{"compound": "BiCoS3", "space_group": "P4mm", "system": "-2% uniaxial strain along [001]", "method": "PBEsol", "remark": "doubtful", "lattice constant c [Å]": 5.760}
{"compound": "Sc4AlN5", "space_group": "I4/mmm", "system": "+1% uniaxial strain along [100]", "method": "PBE", "lattice constant c [Å]": 22.02, "density [g/cm³]": 4.159, "mean distance to the nearest neighbour [Å]": 2.150, "shortest distance from Al to its first shell of neighbours [Å]": 2.070, "longest distance from Al to its first shell of neighbours [Å]": 2.241, "mean transverse strain [%]": -0.175}
{"compound": "tetragonal gold(I) iodide (AuI)", "space_group": "P42/ncm, no. 138", "measured": "a = 4.355, c = 13.709 Å (295 K, synchrotron powder XRD)", "method": "PBE+D3(BJ)", "remark": "doubtful", "lattice constant c [Å]": 13.78, "mean distance to the nearest neighbour [Å]": 2.637}
{"compound": "hexagonal Ga2TeSe", "space_group": "P-6m2, no. 187", "system": "+2% uniaxial strain along [11-20]", "method": "PBE+D3(BJ)", "lattice constant c [Å]": 16.19, "density [g/cm³]": 5.219, "mean distance to the nearest neighbour [Å]": 2.513, "shortest distance from Se to its first shell of neighbours [Å]": 2.522, "longest distance from Se to its first shell of neighbours [Å]": 2.541, "mean transverse strain [%]": -0.454}
{"compound": "tetragonal CsCu4As3", "space_group": "P4/mmm, no. 123", "method": "r2SCAN", "remark": "doubtful", "lattice constant c [Å]": 10.08}
{"compound": "rhombohedral LuGaAl2O6", "space_group": "R3, no. 146", "system": "-1.2% biaxial strain in the (10-10) plane", "method": "PBE", "lattice constant c [Å]": 13.62, "density [g/cm³]": 6.517, "mean distance to the nearest neighbour [Å]": 1.921, "shortest distance from Al to its first shell of neighbours [Å]": 1.854, "longest distance from Al to its first shell of neighbours [Å]": 2.029, "strain normal to the (10-10) plane [%]": 0.924}
{"compound": "LaBiAl2O6", "space_group": "P42/mcm", "system": "+0.5% uniaxial strain along [100]", "method": "PBEsol", "lattice constant c [Å]": 7.604, "density [g/cm³]": 7.682, "mean distance to the nearest neighbour [Å]": 2.016, "shortest distance from Al to its first shell of neighbours [Å]": 1.901, "longest distance from Al to its first shell of neighbours [Å]": 1.906, "mean transverse strain [%]": -0.117}
{"compound": "Ce2SrPbO6", "space_group": "R3", "system": "-2% biaxial strain in the (11-20) plane", "method": "PBEsol", "lattice constant c [Å]": 14.72, "density [g/cm³]": 7.069, "mean distance to the nearest neighbour [Å]": 2.270, "shortest distance from Ce to its first shell of neighbours [Å]": 2.187, "longest distance from Ce to its first shell of neighbours [Å]": 2.285, "strain normal to the (11-20) plane [%]": 1.887}
{"compound": "rhombohedral Mg2InAl3O8", "space_group": "R-3m, no. 166", "system": "-1.5% biaxial strain in the (10-10) plane", "method": "PBEsol", "lattice constant c [Å]": 14.62, "density [g/cm³]": 4.353, "mean distance to the nearest neighbour [Å]": 1.936, "shortest distance from O to its first shell of neighbours [Å]": 1.902, "longest distance from O to its first shell of neighbours [Å]": 2.120, "strain normal to the (10-10) plane [%]": 1.170}
{"compound": "trigonal K3NaCr2O8", "space_group": "P-3m1, no. 164", "system": "+2% biaxial strain in the (10-10) plane", "measured": "unstrained K3NaCr2O8 (hexagonal, P-3m1): density = 2.767 g/cm³; unstrained K3NaCr2O8 (P-3m1): a = 5.857, c = 7.521 Å (X-ray diffraction)", "method": "PBEsol", "lattice constant c [Å]": 7.635, "density [g/cm³]": 2.744, "mean distance to the nearest neighbour [Å]": 1.919, "shortest distance from Cr to its first shell of neighbours [Å]": 1.630, "longest distance from Cr to its first shell of neighbours [Å]": 1.656, "strain normal to the (10-10) plane [%]": -1.479}
{"compound": "trigonal Mg2AsI", "space_group": "P3m1, no. 156", "system": "-1.5% biaxial strain in the (10-10) plane", "method": "PBEsol", "lattice constant c [Å]": 7.072, "density [g/cm³]": 4.030, "mean distance to the nearest neighbour [Å]": 2.668, "shortest distance from I to its first shell of neighbours [Å]": 2.795, "longest distance from I to its first shell of neighbours [Å]": 3.069, "strain normal to the (10-10) plane [%]": 0.858}
{"compound": "monoclinic InB5N5P", "space_group": "Cm, no. 8", "method": "PBE+D3(BJ)", "remark": "doubtful", "lattice constant c [Å]": 10.13}
{"compound": "rhombohedral AgAl", "space_group": "R-3m, no. 166", "system": "-3% uniaxial strain along [1-100]", "method": "PBEsol", "lattice constant c [Å]": 13.21, "density [g/cm³]": 6.938, "mean distance to the nearest neighbour [Å]": 2.723, "shortest distance from Ag to its first shell of neighbours [Å]": 2.723, "longest distance from Ag to its first shell of neighbours [Å]": 2.994, "mean transverse strain [%]": 1.409}
{"compound": "Sr2TiNbO6", "space_group": "P4/mmm", "system": "-0.8% uniaxial strain along [100]", "method": "PBE", "lattice constant c [Å]": 8.021, "density [g/cm³]": 5.346, "mean distance to the nearest neighbour [Å]": 2.143, "shortest distance from Ti to its first shell of neighbours [Å]": 1.988, "longest distance from Ti to its first shell of neighbours [Å]": 2.007, "mean transverse strain [%]": 0.176}
{"compound": "tetragonal CrNbS2O10", "space_group": "P4, no. 75", "system": "+1% uniaxial strain along [100]", "method": "PBEsol", "lattice constant c [Å]": 3.820, "density [g/cm³]": 3.829, "mean distance to the nearest neighbour [Å]": 1.580, "shortest distance from Nb to its first shell of neighbours [Å]": 1.901, "longest distance from Nb to its first shell of neighbours [Å]": 2.041, "mean transverse strain [%]": -0.020}
{"compound": "rhombohedral ZrGe2N4", "space_group": "R3m, no. 160", "method": "PBE", "remark": "doubtful", "lattice constant c [Å]": 15.25}